## GaAl3Sb3As in Pmm2, -0.75% biaxial strain in the (100) plane
revTPSS results
mean atomic volume: 27 Å³/atom

## RuLa₂Ba in R3m
LAK results
mean density of states in a window of roughly ±0.2 eV centred on EF: 0.739 states/eV per atom
average electron speed at the Fermi level: 2.940 10⁵ m/s

## TiSn3C4 in P3m1
LDA results
hole eff. mass (directional harmonic avg.): 0.461 m0

## NiP₂O₆ in C2/m, lattice parameters set to NiV₂O₆ values
r2SCAN results
remark: doubtful: it relaxed to a cell whose proportions differ from the given one's by over 8%
maximum atom-resolved spin moment: 1.725 μ_B

## InAgCsFrCl₆ in F4̄3m
PBEsol results
remark: doubtful
average high-frequency dielectric constant: 4.050
zero-frequency electronic refractive index (directional average): 2.012

## GaZnPO in Pca2₁
PBEsol results
E_f: -0.9 eV/atom

## ZnLiPdCa in R3m
PBEsol results
direction-averaged ρλ: 12.33 10⁻¹⁶ Ω m²
product of resistivity and electron mean free path in the ab plane: 11.08 10⁻¹⁶ Ω m²
out-of-plane (c-axis) ρλ product: 15.90 10⁻¹⁶ Ω m²
ν_VRH: 0.321
polycrystalline P-wave velocity: 3.817 km/s
shear sound speed (polycrystalline): 1.962 km/s

## ZnAgHf in P4/nmm
PBEsol results
K0: 117 GPa

## RhPd in P4/mmm
r2SCAN results
crystal density: 12.15 g/cc
average nearest-neighbor distance ⟨dNN⟩: 2.719 Å
a-axis lattice constant: 2.735 Å
lattice parameter c: 3.822 Å
average nearest-neighbor distance at the 12-coordinate Pd site: 2.724 Å

## GaB₃As₃Sb in P3m1
PBEsol results
mean atomic volume: 17 Å³/atom

## LaCsO₂ in P6₃/mmc
LDA results
remark: doubtful: it includes the strain energy of another functional's geometry
E_f: -2.9 eV/atom

## ZnHgCd₂S₄ in P4̄m2
PET-MAD-S 1.6 (machine-learned potential) results
elastic stiffness constant C44: 27.45 GPa
ν_VRH: 0.360
polycrystalline P-wave velocity: 4.038 km/s
shear sound speed (polycrystalline): 1.887 km/s
elastic Debye temperature θD: 219.3 K

## InTe in Fm-3m
r2SCAN results
mean atomic volume: 30 Å³/atom
lab value: volume 29.22 Å³/atom (diffraction)

## Zr3ZnC in Pm-3m
HSE03 results
remark: without LO-TO splitting
maximum zone-center phonon frequency (no LO-TO splitting): 625 cm-1

## Ru3Pt in Pm-3m
HSEsol results
calculated Eg: 0.0 eV

## ZnRuHf₂ in P4/mmm
r2SCAN results
a-axis lattice constant: 3.230 Å
lattice parameter c: 6.636 Å
crystal density: 12.55 g/cc
average nearest-neighbor distance ⟨dNN⟩: 2.811 Å
mean Hf–neighbor distance (8 nearest neighbors): 2.823 Å

## MgBaTe₂ in Pnma
PET-OMAD-S (machine-learned potential) results
mean κ_lat (T = 300 K): 0.804 W/m·K
average κL at 300 K (isotopically pure): 0.815 W/m·K

## AuRb₄Cl₃ in Cmmm
MACE-MPA-0 (machine-learned potential) results
K0: 15 GPa

## Ga₂Fe₂YC in P4/mmm, +3% isotropic strain within the (001) plane
WC results
mean density of states in a window of roughly ±0.2 eV centred on EF: 0.835 states/eV per atom

## In₄As₂PSb in I4̄, -1% isotropic strain within the (001) plane
PBEsol results
mean atomic volume: 29 Å³/atom

## Zn₃MgGe₂O₈ in R3̄m
SevenNet-l3i5 (machine-learned potential) results
K0: 164 GPa

## MgCd3Te4 in R3m
r2SCAN+D3(BJ) results
remark: without LO-TO splitting
maximum zone-center phonon frequency (no LO-TO splitting): 267 cm-1

## Ni₃Ru₂ in C2/m
LDA (VWN) results
mean density of states in a window of roughly ±0.4 eV centred on EF: 1.545 states/eV per atom
degree of spin polarisation around EF: -16.12 %
maximum atom-resolved spin moment: 0.408 μ_B

## NbHf₂Te₂ in I4/mmm
HSE06+D3(BJ) results
E_f: -0.7 eV/atom

## Cu₆Se₃S in R3
r2SCAN results
crystal density: 6.598 g/cc
average nearest-neighbor distance ⟨dNN⟩: 2.393 Å
a-axis lattice constant: 6.190 Å
lattice parameter c: 14.80 Å
mean S–neighbor distance (6 nearest neighbors): 2.373 Å
mean Se–neighbor distance (6 nearest neighbors): 2.480 Å

## CoFeLa₂O₆ in R3̄
r2SCAN+rVV10 results
E_f: -2.8 eV/atom

## α-GaAgO₂, uniaxial strain ε = -1% along [112̄0]
PET-OMAD-S (machine-learned potential) results
remark: without LO-TO splitting
maximum zone-center phonon frequency (no LO-TO splitting): 642 cm-1
lab value: unstrained GaAgO2 (3-layer polytype, R-3m): highest zone-centre phonon 674 cm⁻¹ (powder, Raman)

## ScSbNi₂O₆ in R3, (112̄0)-plane biaxial strain: -1.5%, cell clamped out of plane
PBEsol+DMFT results
remark: not the ground state
highest long-lived on-site d-electron moment in the paramagnetic (PM) phase: 1.879 μ_B
largest instantaneous d-shell moment m_inst: 1.915 μ_B

## GaAlSSe2 in Cc
r2SCAN+rVV10 results
calculated minimum direct band gap: 2.679 eV

## LaBr₂ in R3m, +2.4% isotropic strain within the (0001) plane
HSE06+D3(BJ) results
remark: doubtful: the average over energy may be far from the value at the Fermi level itself, and can even change the other way
mean density of states in a window of roughly ±0.2 eV centred on EF: 1.272 states/eV per atom

## HPbSeCl in C2/m
r2SCAN+rVV10 results
calculated Eg: 2.1 eV

## NiPd in Pm3̄m
PBEsol results
mean atomic volume: 13 Å³/atom